Computed values

Crystal, Space group, Case, Method, Volume [Å³/atom], lab value
orthorhombic CoIr2Nb, Ama2, -, HSEsol+SOC, 13, -
monoclinic C14H14Cl2N2O4Pt, C2/c, at 4.5 GPa, PET-OMat-S+D3(BJ) (machine-learned potential), 9, "C14H14Cl2N2O4Pt (C2/c) at ambient pressure: volume = 10.99 Å³/atom (150 K, diffraction)"
cubic CdGeMg, F-43m, uniaxial strain ∥ [111]: +0.75%, MS0, 22, -
cubic Al2OY6, Fm-3m, -, r²SCAN, 24, -
tetragonal CoGe3La, I4mm, -, SevenNet-l3i5 (machine-learned potential), 19, volume = 18.67 Å³/atom (diffraction)
LaCo, P63/mmc, +1% biaxial strain in the (0001) plane, LDA, 21, -
Al2O4Zn spinel, -, ε_biax = +3.6% in the (111) plane, rigid-ion Morse (force field), 10, unstrained Al2O4Zn (Fd-3m): volume = 9.44 Å³/atom (diffraction)
orthorhombic Au6Bi3SbSn2, Amm2, uniaxial strain ∥ [001]: -1.6%, PBEsol, 24, -
tetragonal AuCu2Li, I-4m2, ε_biax = +1.6% in the (110) plane, r²SCAN, 13, -
monoclinic Ag3As2O8Sc, C2/m, ε_biax = +2.4% in the (100) plane, PBEsol, 14, -
orthorhombic PbSe2Sn3Te2, Fmm2, -, r²SCAN, 31, -
tetragonal Au5Mn2Sb, I4/mmm, -, SevenNet-0 (machine-learned potential), 18, -